Computed values

Meep, on r²SCAN predicts that C49-TiSi2 has a photomask dense-line image contrast of 90.9 % and a mask ΔBF between two pitches of 8.0 nm. r²SCANh gives BeTe (F-43m) a volume of 22.6 Å^3/atom. r²SCAN+rVV10 gives the (101) face of Sn2BeMgP4 (I-4) a specific surface energy of 0.92 J m⁻². r²SCAN gives the (121) face of VO (Pmmn) a specific surface energy of 1.94 J m⁻². In experiments on Bi2Te3 (R-3m), the smallest direct gap is 0.18 eV. HSE gives rhombohedral Bi2Te3 (R-3m) a computed direct band gap of 0.86 eV. HSE predicts that GaSiO3 (P-31m) has a computed direct band gap of 5.44 eV and a computed Eg (with SOC) of 5.44 eV. GGA-PBEsol predicts that InSb4Te7 (P-3m1) has an electron-phonon-coupling-weighted log-average phonon energy of 8.0 meV, a London penetration depth λL in the clean limit of 131 nm, a ξ_clean of 231 nm, a superconducting gap variation over the Fermi surface of 27 % and a λ × mean-squared phonon energy of 54 meV². r²SCAN+rVV10 predicts that Ti5Te4 (I4/m) (no spin) has a bulk modulus of 75 GPa. r²SCAN+U gives LuCuO3 (Pnma) a volume of 10.9 Å^3/atom. r²SCAN predicts that Y2OS2 (P2_1/c) has a r2SCAN phonon thermal conductivity κph in the direction of best heat conduction at 300 K of 4.57 W m⁻¹ K⁻¹. r²SCAN predicts that AlInAg2Te4 (I-4) has a high-frequency dielectric constant ε∞ (r2SCAN) of 8.54. As measured, Rb2Te (phase not stated) has an ionisation energy of 3.7 eV (photoemission threshold). r²SCAN predicts that the (111) face of antifluorite Rb2Te has a valence band maximum below the vacuum level of 3.34 eV. GGA-PBEsol gives Ti2HfO (Cmmm) a room-temperature resistivity of 22.9 micro-ohm cm. r²SCAN+rVV10 gives the (100) face of orthorhombic WF6 a specific surface energy of 0.14 J m⁻². r²SCAN predicts that chalcopyrite SnZnAs2 (I-42d) has an As EFG Vzz of -16.50 10²¹ V/m², a ηQ(As) of 0.59, a nuclear quadrupole resonance frequency of arsenic-75 of 65.5 MHz and an arsenic-75 nuclear quadrupole coupling of 124.1 MHz. r²SCAN predicts that Ca2BaP2 (P-3m1) has a density of 3.01 g/cc, an energy above the convex hull of competing phases of -39 meV atom⁻¹ and a crystal binding energy relative to isolated atoms of 3.96 eV atom⁻¹. In experiments on SnLi2S3 (C2/c), the band gap is 2.38 eV (monoclinic). HSE gives SnLi2S3 (C2/c) a computed band gap of 2.32 eV. r²SCAN+rVV10 gives the (100) face of Al4SbAs3 (P-43m) a specific surface energy of 1.20 J m⁻². r²SCAN+rVV10 predicts that BiIn4Sb3 (P-43m) has a modulus of rigidity of 21 GPa and a modulus of elasticity in tension of 54 GPa. In the lab, BaTi4O9 (Pmmn) shows a thermal conductivity of 0.02 W/(cm K) (ceramic, 298 K). r²SCAN predicts that BaTi4O9 (Pmmn) has a lattice thermal conductivity along the a axis at 300 K from the Boltzmann transport equation with r2SCAN of 3.53 W m⁻¹ K⁻¹, a lattice contribution to the thermal conductivity along b at 300 K (Boltzmann transport, r2SCAN meta-GGA) of 1.62 W m⁻¹ K⁻¹, a phonon thermal conductivity along the c axis at 300 K from r2SCAN Boltzmann transport calculations of 1.93 W m⁻¹ K⁻¹, a phonon mean free path at which the normalized cumulative κL reaches 0.5 (BTE with r2SCAN, T = 300 K) of 2.2 nm, a κL (avg., isotopically pure, 300 K, r2SCAN-BTE) of 2.37 W m⁻¹ K⁻¹ and a four-phonon contribution to the total scattering rate of heat-carrying phonons at 300 K (BTE, r2SCAN) of 11.1 %. r²SCAN predicts that the (101) face of FeCaO4 (I4_1/a) has a specific surface energy of 0.93 J m⁻². r²SCAN gives the (20-1) surface of Cs3Nd(PO4)2 (P21/m) a specific surface energy of 0.32 J m⁻². Experiment gives GeS2 (Fdd2) a density of 2.94 g/cm³ (orthorhombic, single crystal). Experiment gives GeS2 (phase not stated) a cohesive energy of 3.63 eV per atom (heats of formation). r²SCAN+rVV10 gives low-temperature GeS2 (Fdd2) a density of 2.99 g/cc, an energy above the convex hull of competing phases of 6 meV atom⁻¹ and a crystal binding energy relative to isolated atoms of 3.80 eV atom⁻¹. r²SCAN gives Sc5Mo2C7 (Immm) a density of 5.12 g/cc, an energy above the convex hull of competing phases of 104 meV atom⁻¹, a crystal binding energy relative to isolated atoms of 6.50 eV atom⁻¹ and a DOS at the Fermi level of 0.28 per eV per atom. r²SCAN gives Al7Co2Fe2 (I4/mmm) a density of 5.12 g/cc, an energy above the convex hull of competing phases of 11 meV atom⁻¹, a crystal binding energy relative to isolated atoms of 4.34 eV atom⁻¹ and a DOS at the Fermi level of 0.19 per eV per atom. r²SCAN+rVV10, without spin-orbit coupling, over all directions predicts that YInTe3 (R3m) has an electron effective mass m* of 0.40 m0. Ziman's formula (on r²SCAN's electron-phonon coupling, with PBEsol's spin-orbit correction) gives Pt3CaB (P4mm) a r2SCAN phonon-limited temperature coefficient of resistivity α at 300 K with any correction for spin-orbit coupling of 0.371 % per K. As measured, B2O3 (amorphous) has a thermal conductivity of 0.52 W/(m K) (298 K, hot-wire). HSE gives β-B2O3 (Cmc2_1) (temperature: 300, grain: 1) a highest principal lattice thermal conductivity at 300 K from the Peierls–Boltzmann equation with the HSE06 hybrid functional of 128.07 W m⁻¹ K⁻¹, a Tr(κL)/3 of the isotope-pure crystal at 300 K from the phonon Boltzmann equation with HSE06 of 125.62 W m⁻¹ K⁻¹, a HSE06-BTE ratio of four-phonon to total scattering for heat-conducting modes at T = 300 K of 2.2 %, a phonon MFP at 50% of cumulative κL at 300 K from the HSE06 Boltzmann transport equation of 182.4 nm, a lattice thermal conductivity κa at 300 K (Boltzmann transport, HSE06 hybrid functional) of 127.49 W m⁻¹ K⁻¹ and a HSE06-BTE κl ∥ b at 300 K of 111.52 W m⁻¹ K⁻¹. In the lab, BeSiN2 (Pna21) shows a volume of 8.36 Å³/atom (diffraction). r²SCAN gives orthorhombic BeSiN2 (Pna21) a volume of 8.3 Å^3/atom. isotropic Eliashberg theory in r²SCAN predicts that MoZrN (P4/nmm) has an isotropic Eliashberg Tc of 1.6 K. r²SCAN predicts that BaGe2O5 (Cmce) has an ε∞ of 3.77, a lowest zone-centre optical mode frequency of 46 cm⁻¹ and a highest zone-centre vibrational frequency including the LO shift of 890 cm⁻¹. r²SCAN predicts that Ti3GeO8 (P-43m) has a lattice thermal conductivity along the most conductive direction at 300 K (BTE, r2SCAN) of 3.35 W m⁻¹ K⁻¹.